When SrHfO3 (Pnma) is measured, the band gap is 6.1 eV (film, spectroscopic ellipsometry). DD-RSH-CAM gives SrHfO3 (R-3, no. 148) (in the CaHfO3 lattice) a calculated smallest direct gap of 8.023 eV.